Computed values

| Compound | Space group | Case | Functional | Remark | Result | experiment |
|---|---|---|---|---|---|---|
| In2Te5 | Cmc21 | sheet, 1 layer | r2SCAN+D3(BJ) | - | electron affinity 3.85 eV | - |
| ordered Sn0.5Si0.5O2 | C2221, #20 | - | GGA-PBEsol | - | V/N 16.1 Å3/atom | - |
| Hg6Au2S3O | Pmm2, #25 | - | MACE-MPA-0 (machine-learned potential) | doubtful: it includes the strain energy of another functional's geometry | mixing enthalpy with respect to Pmma AuHg3O2 and Pmma AuHg3S2 -8.086 meV per atom | - |
| In3PAsSb (100) surface | Imm2, #44 | 6.6 Å thick layer | GGA-PBEsol | doubtful: it includes the strain energy of another functional's geometry | γ_surf 0.59 J/m² | - |
| CuBa2O3 | - | thin film exposing the (001) face, about 13 Å thick, orientation given in the ordered crystal's axes, with calcium in place of the outermost barium | GGA-PBEsol | - | WF 2.99 eV | - |
| Ga4Se3S | P3m1 | neutral Ga-on-Se antisite (site 1 of 3), 32-atom cell | HSE | doubtful | total spin moment per cell 0.000 μB; maximum atom-resolved spin moment 0.000 μB | - |
| ordered Ta0.5Nb0.5P | Cm, #8 | Mo atom occupying a Nb lattice site (site 1 of 2), 16.7% Mo doping | GGA-PBE | - | lattice parameter along the a axis 11.85 Å; cell length b 3.332 Å; c lattice constant 6.670 Å; doped-site bond distance d_avg, averaged over the 6 nearest neighbours 2.511 Å; change in cell volume per atom -0.878 % | - |
| Hf2N2S (11-20) surface | P63/mmc, #194 | 3.6 Å thick layer | GGA-PBEsol | - | γ_surf 1.58 J/m² | - |
| CsBC7 | Amm2, #38 | - | PET-OMat-S (machine-learned potential) | - | V/N 15.0 Å3/atom | - |
| AlGa2AsSb2 | Imm2, #44 | - | r2SCAN+rVV10 | - | calculated minimum direct band gap 0.406 eV | - |
| GaN | Cmc21 | Mg substituting for Ga, under -1.2% of biaxial strain in the (11-20) plane, 1 in 16 | r²SCAN | - | calculated maximum gap around the Fermi energy 2.653 eV; calculated occupied-unoccupied gap 0.000 eV | undoped GaN (wurtzite): band gap = 3.5 eV (direct, T up to about 10 K) |
| AlGaO3 (0001) surface | R-3, #148 | 8.9 Å thick layer | HSE06@PBE | - | ionization energy 7.91 eV | - |
| ordered CuIn0.5Al0.5O2 (10-10) surface | P-3m1, #164 | 13.3 Å thick layer | LDA | - | electron affinity 4.96 eV | - |
| Sn3SiS4Se4 | - | sheet | r²SCAN | doubtful | ionization energy 6.54 eV | - |
| magnesium silver antimonide | I-4m2, #119 | neutral Mg vacancy, 24-atom simulation cell, +1.2% equibiaxial strain parallel to (001) | TPSS | - | average DOS within approximately ±0.4 eV of the Fermi level 0.218 states/eV per atom | - |
| cubic palladium diselenide (001) surface | - | 12.5 Å thick layer | RPBE | - | calculated band-gap energy 0.00 eV | bulk PdSe2 (Pbca): band gap = 0.4 eV (thermal gap) |
| AlGa2P2As (11-20) surface | P3m1, #156 | 3.9 Å thick layer | PBE0@PBE | - | ionization energy 6.39 eV | - |
| WVSi4 (110) surface | C2/m, #12 | 11.9 Å thick layer | GGA-PBE | - | average DOS within approximately ±0.2 eV of the Fermi level 0.520 states/eV per atom | - |
| GaIn2As2Sb (010) surface | Imm2, #44 | 12.9 Å thick layer | WC | doubtful: it includes the strain energy of another functional's geometry | γ_surf 0.56 J/m² | - |
| Ni2IrCoSi4 | P21/m, #11 | - | r²SCAN | doubtful: it includes the strain energy of another functional's geometry | ΔHf -0.53 eV atom⁻¹ | - |
| Mo2Nb (10-10) surface | P-3m1, #164 | 13.1 Å thick layer | GGA-PBE | doubtful: the cells may differ in a second way, such as a distortion that only some of them made, so their differences needn't come from the stated change | WF 4.24 eV | - |
| Zr3Ge3N8 | R-3m | - | GGA-PBEsol | - | bulk modulus B0 206 GPa | - |
| ordered Sn0.25Si0.75O2 | Cmmm, #65 | N atom occupying an O lattice site (next to 2 Si and 1 Sn), 3.12% N doping | PBE+D3 | - | total spin moment per cell 1 μB; maximum atom-resolved spin moment 0.837 μB | - |
| niobium monophosphide (110) surface | I41md, #109 | 3.5 Å thick layer | PET-MAD-S 1.6 (machine-learned potential) | - | γ_surf 2.18 J/m² | - |
| SbAsP2 | P1, #1 | free-standing 2D crystal, layer count 4 | PBE+D3(BJ) | - | cleaving energy 0.72 J/m² | - |
| InGaSe2 | - | Zn substituting for In in a sheet, 1 in 9 | r²SCAN | doubtful | electron affinity 5.95 eV | - |
| Ga3P2As (100) surface | I-4m2, #119 | 5.8 Å thick layer | LDA | - | average nearest-neighbor distance ⟨dNN⟩ 2.343 Å; film thickness (nucleus to nucleus) 4.449 Å; shortest nearest-neighbor distance 2.314 Å | - |
| Al3Ga4Sb7 | Cm, #8 | neutral Sb vacancy (site 5 of 7), simulation box of 42 atoms | GGA-PBEsol | - | mean outward NN displacement Δr around the defect -0.527 Å; maximum host-atom displacement Δr_max 0.837 Å | - |
| Sn4Cu | Ccce, #68 | - | GGA-PBE | - | ΔHf 0.03 eV atom⁻¹ | - |
| GeSiCSn (11-20) surface | R3m, #160 | 7.5 Å thick layer | BLYP | - | electron affinity 4.05 eV | - |
| Sn3SiO8 | Cmmm | neutral O vacancy (next to 1 Si), 24-atom cell | GGA-PBE | - | maximum host-atom displacement Δr_max 0.644 Å | - |
| hafnium silicon selenide | P4/nmm, #129 | - | PET-OMAD-S+D3(BJ) (machine-learned potential) | - | V/N 17.0 Å3/atom | volume = 18.27 Å³/atom (diffraction) |